DFT results

HSE06 gives Rh5Co (P-3m1) a magnetic moment per atom of 0.58 μ_B/atom.
evGW0@r2SCAN predicts that Al6BAs7 (R3m) has a calculated band gap of 1.31 eV.
HSE06 predicts that ScRuC2 (P4/nmm) has a second-order elastic constant C33 of 365.6 GPa, a second-order elastic constant C44 of 54.33 GPa, a Hill-averaged Poisson ratio of 0.390, a longitudinal acoustic velocity (polycrystalline average) of 6.830 km s⁻¹, a polycrystalline transverse sound velocity of 2.898 km s⁻¹ and a Debye temperature derived from elastic moduli of 431.9 K.
r2SCAN+rVV10 gives Ni4AgSe8 (F-43m) (uniaxial strain ∥ [111]: +2.4%, transverse dimensions constant) a DOS near EF (about ±0.4 eV) of 0.552 states/eV per atom, an energy difference ΔE with respect to the unstrained lattice of 3.481 meV per atom and a stress along the uniaxial loading direction (positive for tension) of 2.343 GPa.
r2SCAN+rVV10 predicts that VSb2S6 (R3) (remark: doubtful: it includes the strain energy of another functional's geometry) has an E_form of -0.42 eV/atom.
WC gives ordered GeTe0.5S1.5 (C2) a calculated smallest direct gap of 1.728 eV.
r2SCAN+D3(BJ) predicts that SnS2 (R-3m) (+0.5% equibiaxial strain in (10-10)) (remark: doubtful) has a mh* (harmonic average over directions) of 1.354 m_e.
TM gives TiIrGe (P-62m) an E_form of -0.78 eV/atom.
CAM-B3LYP predicts that C6H16ClN (P31c) (at 1 GPa) has a calculated band gap of 10.44 eV.
CAM-B3LYP predicts that CaAl2As2 (R-3m) (sheared by +1.8% between the [1-100] and [11-20] axes) has a calculated smallest direct gap of 4.104 eV.
PET-OMAD-S (machine-learned potential) gives In4Bi (P-3m1) an E_form of 0.02 eV/atom.
HSE06 gives Sc5Ge3 (P6_3/mcm) (uniaxial strain ∥ [1-100]: +2.4%, transverse dimensions constant) a calculated band gap of 0.00 eV.
r2SCAN+rVV10 gives C2H8ClN5O (P-1) (at p = 6 GPa) a volume per atom of 7.6 Å³ per atom. In the lab, C2H8ClN5O (P-1) at ambient pressure shows a volume of 9.67 Å³/atom (120 K, diffraction).
SevenNet-l3i5 (machine-learned potential) gives La3TaS7 (Cmcm) a volume per atom of 25.0 Å³ per atom.
rev-vdW-DF2 predicts that L12 YPt3 has a volume per atom of 17.3 Å³ per atom. In the lab, it shows a volume of 16.93 Å³/atom (diffraction).
PBEsol gives Na5NpO6 (C2/m) (+2.25% biaxial strain in the (100) plane) a mh* (harmonic average over directions) of 3.222 m_e, an energy difference ΔE with respect to the unstrained lattice of 4.678 meV per atom and an average in-plane normal stress (+ tensile, − compressive) of 2.480 GPa.
LDA predicts that NbSn2S6 (C2/m) (in the VSn2S6 lattice) has a DOS near EF (about ±0.2 eV) of 0.236 states/eV per atom.
r2SCAN predicts that Li3PdGa2Al3 (P-62m) has a bulk modulus B of 71 GPa.
vdW-DF3-opt1 gives fcc Ar (Fm-3m) (at 1.5 GPa) a volume per atom of 28.5 Å³ per atom.
HSE06 predicts that CsB3S5 (P1) has a calculated smallest direct gap of 3.576 eV.
MACE-MPA-0 (machine-learned potential) predicts that NaLiSn2Cl6 (R3) has an E_form of -1.45 eV/atom.
MS0 gives Hg3S2Se (P6_3mc) (+2% equibiaxial strain in (0001)) a volume per atom of 27.8 Å³ per atom.
HSE06 predicts that Cs2FeBrF6 (I4/mmm) (antiferromagnetic order between adjacent (101) planes) has a calculated band gap of 3.88 eV.
LDA predicts that VClBr3 (Pmn2_1) has a magnetic moment per atom of 0.20 μ_B/atom.
SCAN+rVV10 gives Sr2TeI2 (R-3m) an electron effective mass m* of 0.62 m_e.
PBEsol predicts that perovskite LaLuO3 (-3.6% equibiaxial strain in (100)) (remark: doubtful) has an electron effective mass m* of 1.77 m_e.
MACE-MPA-0 (machine-learned potential) gives Li7Nb12O24 (P-1) an E_form of -2.48 eV/atom.
AM05 predicts that δ-AuSn (P6_3/mmc) has a DOS near EF (about ±0.2 eV) of 0.330 states/eV per atom and a ⟨vF⟩ of 11.71 10⁵ m/s.
r2SCAN+SOC gives Zr6ZnBi2 (P-62m) a DOS near EF (about ±0.2 eV) of 0.514 states/eV per atom.
LDA predicts that AgZn5 (P-62m) has a DOS near EF (about ±0.2 eV) of 0.134 states/eV per atom, a Hill shear modulus of 77.81 GPa, a Hill-averaged Young's modulus of 196.7 GPa, a second-order elastic constant C11 of 228.3 GPa, a second-order elastic constant C13 of 95.80 GPa and a second-order elastic constant C33 of 261.6 GPa.
PET-OMat-S (machine-learned potential) predicts that Sc5Fe4Ga (P4/mmm) (remark: without LO-TO splitting) has a highest-frequency Γ mode without LO–TO splitting of 286 1/cm.
PET-OMat-S (machine-learned potential) predicts that SnSb2O6 (C2/c) (remark: without LO-TO splitting) has a highest-frequency Γ mode without LO–TO splitting of 754 1/cm.